Computed values

1. B20 CrSi: MS2 DOS near E$_{F}$ (about ±0.2 eV) 0.911 states/eV per atom
2. Ta2VTiSi4 (Pmm2), +6.75% shear strain between [010] and [001]: r2SCAN DOS near E$_{F}$ (about ±0.2 eV) 0.433 states/eV per atom, E(ε) − E(0) 27.27 meV atom⁻¹, shear stress σ$_{s}$ 8.476 GPa
3. TiWRuCu (P4mm), at the lattice parameters of TiWAgCu: PBEsol DOS near E$_{F}$ (about ±0.2 eV) 0.712 states/eV per atom, mean Fermi speed 3.201 10⁵ m/s
4. CsCl-type CoGa: r2SCAN DOS near E$_{F}$ (about ±0.2 eV) 0.524 states/eV per atom, mean Fermi speed 2.780 10⁵ m/s
5. MgAl (P$\bar{6}$m2): PBE (remark: doubtful: the k-mesh, or the interpolation on it, may be too coarse) DOS near E$_{F}$ (about ±0.2 eV) 0.465 states/eV per atom, mean Fermi speed 11.23 10⁵ m/s
6. Si$_{4}$CGe$_{3}$ (Amm2): PBEsol DOS near E$_{F}$ (about ±0.2 eV) 0.125 states/eV per atom
7. TaMoCuAl5 (P4/mmm), -1% biaxial strain in the (001) plane: PBEsol DOS near E$_{F}$ (about ±0.2 eV) 0.376 states/eV per atom, E(ε) − E(0) 3.224 meV atom⁻¹, mean in-plane stress (negative in compression) -3.593 GPa
8. RuRh (P2/m): PBE DOS near E$_{F}$ (about ±0.2 eV) 1.131 states/eV per atom
9. δ-NbN: r2SCAN DOS near E$_{F}$ (about ±0.2 eV) 0.432 states/eV per atom, mean Fermi speed 8.994 10⁵ m/s
10. TaVWN$_{3}$ (Amm2), 6 GPa: r2SCAN DOS near E$_{F}$ (about ±0.2 eV) 0.404 states/eV per atom
11. Hg2O (Pn-3m): rev-vdW-DF2 (remark: doubtful) DOS near E$_{F}$ (about ±0.2 eV) 0.295 states/eV per atom
12. Bi$_{2}$SbS$_{3}$ (P$\bar{3}$m1): r2SCAN DOS near E$_{F}$ (about ±0.2 eV) 0.509 states/eV per atom
13. WVO4 (Cmmm): PBEsol DOS near E$_{F}$ (about ±0.2 eV) 0.499 states/eV per atom, spin polarization near E$_{F}$ 46.68 %, max. atomic spin moment m$_{s}$ 1.572 μ_B
14. EuAl$_{2}$Si$_{2}$ (P$\bar{3}$m1): WC (remark: doubtful) DOS near E$_{F}$ (about ±0.2 eV) 0.565 states/eV per atom, spin polarization near E$_{F}$ 72.83 %
15. La$_{2}$CH (R$\bar{3}$m): PBE+D3(BJ) DOS near E$_{F}$ (about ±0.2 eV) 0.420 states/eV per atom, mean Fermi speed 4.361 10⁵ m/s
16. FePtNi$_{4}$ (P3m1): PBEsol DOS near E$_{F}$ (about ±0.2 eV) 1.406 states/eV per atom, spin polarization near E$_{F}$ -73.15 %, max. atomic spin moment m$_{s}$ 2.510 μ_B
17. SnGe$_{6}$Si (R3m): r2SCAN DOS near E$_{F}$ (about ±0.2 eV) 0.011 states/eV per atom
18. Ni$_{2}$GeSi (Pmm2), +2% [100] uniaxial strain, lateral dimensions fixed: r2SCAN DOS near E$_{F}$ (about ±0.2 eV) 0.292 states/eV per atom, mean Fermi speed 6.134 10⁵ m/s
19. Cu$_{3}$Sn (Pmmn): PBEsol DOS near E$_{F}$ (about ±0.2 eV) 0.275 states/eV per atom
20. Ta$_{2}$NbSi$_{6}$ (C222): PBEsol DOS near E$_{F}$ (about ±0.2 eV) 0.347 states/eV per atom
21. RuCuAl$_{2}$ (Cmme), under uniaxial strain of +2.4% in the [100] direction: PBE DOS near E$_{F}$ (about ±0.2 eV) 0.518 states/eV per atom
22. Ni$_{2}$PdSn (Fm$\bar{3}$m): PBEsol DOS near E$_{F}$ (about ±0.2 eV) 0.586 states/eV per atom, mean Fermi speed 5.723 10⁵ m/s, C$_{11}$ 178.6 GPa, C$_{12}$ 187.1 GPa, C$_{44}$ 100.7 GPa
23. AgInO$_{2}$ (P4mm): PBE+D3 (remark: doubtful) DOS near E$_{F}$ (about ±0.2 eV) 0.332 states/eV per atom, mean Fermi speed 1.913 10⁵ m/s
24. Mn$_{3}$Sn (P6$_{3}$/mmc): PBE DOS near E$_{F}$ (about ±0.2 eV) 0.867 states/eV per atom, spin polarization near E$_{F}$ 0.09 %, max. atomic spin moment m$_{s}$ 1.735 μ_B; vs expt.: ordered moment 3 μB (hexagonal, AB-stacked breathing kagome, for Mn, neutron diffraction)
25. TiNiSi$_{2}$ (P4/mmm), ε$_{biax}$ = -1% in the (001) plane: PBEsol DOS near E$_{F}$ (about ±0.2 eV) 0.489 states/eV per atom, mean Fermi speed 4.239 10⁵ m/s, E(ε) − E(0) 2.795 meV atom⁻¹, mean in-plane stress (negative in compression) -3.021 GPa
26. Ge$_{2}$In$_{2}$STe$_{4}$ (Cm), 2 GPa: r2SCAN DOS near E$_{F}$ (about ±0.2 eV) 0.169 states/eV per atom
27. NiSi (P4/mmm): PBE DOS near E$_{F}$ (about ±0.2 eV) 0.439 states/eV per atom
28. CoCu (P$\bar{6}$m2): r2SCAN DOS near E$_{F}$ (about ±0.2 eV) 0.581 states/eV per atom, mean Fermi speed 4.892 10⁵ m/s, spin polarization near E$_{F}$ -53.82 %, max. atomic spin moment m$_{s}$ 1.976 μ_B
29. Si$_{4}$C$_{3}$Ge (P3m1), 4.5 GPa: rSCAN DOS near E$_{F}$ (about ±0.2 eV) 0.202 states/eV per atom
30. ZrSb$_{2}$ (Fddd): LDA DOS near E$_{F}$ (about ±0.2 eV) 0.678 states/eV per atom
31. C15 HfZn$_{2}$ (Fd$\bar{3}$m): vdW-DF-cx DOS near E$_{F}$ (about ±0.2 eV) 1.145 states/eV per atom
32. TaSnTe4 (P3m1): PBE+D3(BJ) DOS near E$_{F}$ (about ±0.2 eV) 0.766 states/eV per atom